Cuᵢ in Mg₂CdSeS₂ in No. 36 was studied in the study of a defect (r2SCAN+rVV10, against HSE06's band edges, with one trapped carrier's self-interaction removed), where its E_form (mid-gap Fermi level, growth conditions favoring the defect) equals 0.95 eV and its energy to form the interstitial from its elemental reservoir at a mid-gap Fermi level equals 0.95 eV.
Lu₂FeCo₂ in No. 71 was studied in r2SCAN meta-GGA, where its maximum local magnetic moment equals 2.75 Bohr magnetons, its spontaneous magnetization equals 0.00 T, its Fermi-level spin polarization magnitude equals 0.00 % and its min(E_non-FM) − EFM equals -33 meV per magnetic atom.
CaMg2N2 in P-3m1 (gap: HSE06, wavelength: 589, thickness: 500) was studied in r2SCAN meta-GGA, where its computed Kane energy at the minimum direct band gap equals 4.03 eV.
Within r2SCAN meta-GGA, the (001) surface of Li2Au4In3 in C2/m is found to have a vacuum work function of 4.29 eV.
The (110) surface of Bi3TaO7 in C2221 was studied in r2SCAN meta-GGA, where its ionization potential equals 4.43 eV.
Within r2SCANh, Sn₈Nb₇O₂₄(PO₄) in No. 8 is found to have a computed min. direct gap of 2.59 eV, a computed band gap including spin-orbit coupling of 2.55 eV, a calculated density of 5.57 g/cc and a decomposition energy (negative if stable) of 124 meV atom⁻¹.
Within r2SCAN meta-GGA, Ni₅RhIn₃PbSn₂ in No. 25 is found to have a ΔHf of -0.19 eV/atom.
Within the study of adsorption in HSE06 (starting from r2SCAN's structures), the CaRh₃B₂ (202̄1) surface in No. 191 is found to have a ΔE_ads(CO) at the HSE06 level of -1.978 eV.
Within r2SCAN meta-GGA, CsNa₃Li₁₂Si₄O₁₆ in No. 87 is found to have a ΔHf of -2.50 eV/atom.
Experimentally, HfO2 (phase not stated) has a band gap of 6.0 eV (gate dielectric). cubic HfO2 in Fm-3m was studied in PBE0, where its electronic band gap at the PBE0 level equals 6.16 eV.
Within r2SCAN meta-GGA, La₆Ge₃N₂ in No. 139 is found to have a ΔHf of -1.14 eV/atom.
Sr₂₄MgIr₇O₄₈ in No. 2 was studied in HSE06 hybrid DFT, where its volume equals 14.2 Å³/atom.
Sc₂Ti₂O₇ in No. 227 was studied in r2SCAN+D4, where its net spin moment equals 0.00 μ_B/atom.
Within r2SCAN+D4, Ta₂NbS₆ in No. 12 is found to have a calculated density of 5.88 g/cc, a decomposition energy (negative if stable) of 22 meV atom⁻¹ and a density of states at the Fermi level of 0.35 per eV per atom.
the SrRh₆Si₃As (101̄1) surface in No. 187 was studied in RPA, on RPBE's structures, where its ΔE_ads of CO at the RPA level equals -1.88 eV.
Measurements on CuInTe2 (I-42d) find a volume of 29.33 Å³/atom (diffraction). chalcopyrite CuInTe₂ was studied in r2SCAN+rVV10, where its volume equals 29.8 Å³/atom.
Sc₁₀Bi₃Te₃ in No. 189 was studied in r2SCAN+rVV10, where its modulus of rigidity (G) equals 37 GPa and its Young's modulus equals 95 GPa.
The (0001) surface of InSiTe3 in R-3 was studied in r2SCAN+rVV10, where its semilocal ionization energy equals 5.54 eV and its semilocal electron affinity χ = E_vac − EC equals 4.53 eV.
Pt₃ZnB in No. 166 was studied in r2SCAN meta-GGA, where its computed VBM–CBM gap equals 0.00 eV.
Within r2SCAN meta-GGA, K₃PdHg₂ in No. 71 is found to have a net spin moment of 0.00 μ_B/atom.
The (001) surface of LaSbO4 in P21/c was studied in r2SCAN meta-GGA, where its E_surf equals 1.19 J m-2.
the CoAl₃₁ (100) surface in No. 221 (no spin) was studied in r2SCAN meta-GGA, where its E_surf equals 1.09 J m-2.
Within r2SCAN, against HSE06's band edges, interstitial H in Zn(N3)2 in C2 is found to have a defect donor level below the conduction band edge of 2.28 eV, an energy separation between the deepest defect level and the nearest band edge of 2.28 eV, an acceptor CTL w.r.t. VBM of 2.71 eV and a formation energy of interstitial H⁺ with the Fermi level at the valence band maximum of -0.87 eV.
the Zn₃Mo₂O₉ (010) surface in No. 11 was studied in r2SCAN+U, where its E_surf equals 0.50 J m-2.
The (100) surface of chalcopyrite CdGeAs2 in I-42d was studied in r2SCAN meta-GGA (remark: on (100), C nearest to Cd, O to Ge), where its energy barrier for dissociating gaseous CO₂ on the surface (r²SCAN) equals 1.017 eV.
Within the study of doping limits (r2SCAN, against HSE06's band edges), Cu₃PS₄ in No. 31 is found to have an n-type dopability limit below the conduction-band minimum (CBM) of 1.07 eV and a p-type doping limit above the VBM of -1.14 eV.
Interstitial P in Zr3N4 in Pnma was studied in r2SCAN meta-GGA, where its volume change on inserting one P atom equals 12.4 Å³ and its net cell magnetic moment change ΔM for one added P atom equals 0.00 Bohr magnetons.
MgGa₂SiN₄ in No. 31 (carriers: holes) was studied in HSE06 with spin-orbit coupling where it matters, averaged at 300 K, over all directions, where its average hole effective mass (HSE06) equals 1.11 m0.
the Ti₄N (110) surface in No. 65 was studied in r2SCAN meta-GGA, where its E_surf equals 2.19 J m-2.
Cu₂ZnIn₂S₅ in No. 8 was studied in the study of doping limits (r2SCAN, against HSE06's band edges), where its n-type dopability limit below the conduction-band minimum (CBM) equals 0.195 eV and its p-type doping limit above the VBM equals 0.11 eV.
SrGa₂O(BO₃)₂ in No. 167 was studied in r2SCAN meta-GGA, where its calculated density equals 3.41 g/cc, its decomposition energy (negative if stable) equals 45 meV atom⁻¹ and its cohesive energy Ec equals 5.84 eV/atom.
Within r2SCAN meta-GGA, ZnHfF₆ in No. 148 is found to have an ε_elec from r2SCAN of 2.30.